Calculated properties

TiRhAs in F-43m by N12-SX → calculated band gap 1.72 eV
Sc4Bi4TeSe3 in I4mm by HSE12s → calculated band gap 0.00 eV
MoPd3 in R-3m by HSE06 → calculated band gap 0.00 eV
CsSnBi (11-20) surface in P6_3mc, 9.2 Å film by HSE06 → calculated band gap 0.79 eV
Li2EuGeS4 (100) surface in I-42m, 13.0 Å film by HSE06 → calculated band gap 1.89 eV; vs experiment: bulk Li2EuGeS4 (I-42m): band gap 2.54 eV
Cr2CoB2 in P4/mbm by HISS → calculated band gap 0.00 eV
WGeAs in C2/m by r2SCAN+SOC → calculated band gap 0.00 eV
SrCuGa2Al in I-4m2 by HSE06 → calculated band gap 0.00 eV
PdAuIn2 in P4/mmm by HSE12 → calculated band gap 0.00 eV
BaCaCuO3 in C2/m by HSE06 → calculated band gap 0.00 eV
Zn4SnPbGe2As8 in C2 by LDA → calculated band gap 0.00 eV
Hf3ScZn2Al6 in R3m by HSE06 → calculated band gap 0.00 eV
Cs2AgCuCl6 in I4/mmm by LDA → calculated band gap 0.00 eV
Y2TaNbO8 in C2 by evGW0@r2SCAN → calculated band gap 5.91 eV
fluorite-type PtSn2 in Fm-3m, (110) surface, 4.6 Å film by HSE06 → calculated band gap 0.00 eV
GaAl2PSb2 in Imm2 by HSE06 → calculated band gap 1.11 eV
BeCd2Te3 in Cmc21 by r2SCAN → calculated band gap 1.91 eV
CsK2AsO4 (100) surface in I-42m, 9.6 Å film by PBEsol → calculated band gap 3.07 eV
In4AlN5 in Cm by PBEsol (remark: doubtful: the gap is so narrow that the bands may be crossed or inverted) → calculated band gap 0.11 eV
Zr3C2N (10-10) surface in P-3m1, 11.4 Å film by HSE06 → calculated band gap 0.00 eV
Ca3Pd2Sn3 (010) surface in C2/m, 9.2 Å film by HSE12s → calculated band gap 0.00 eV
Cs2SnCl4Br2 in I4/mmm by PBEsol → calculated band gap 1.96 eV
TiMoAl2 (010) surface in Imm2, 12.6 Å film by LDA → calculated band gap 0.00 eV
Sn3Si2GeN8 in Cm by rev-vdW-DF2 → calculated band gap 1.30 eV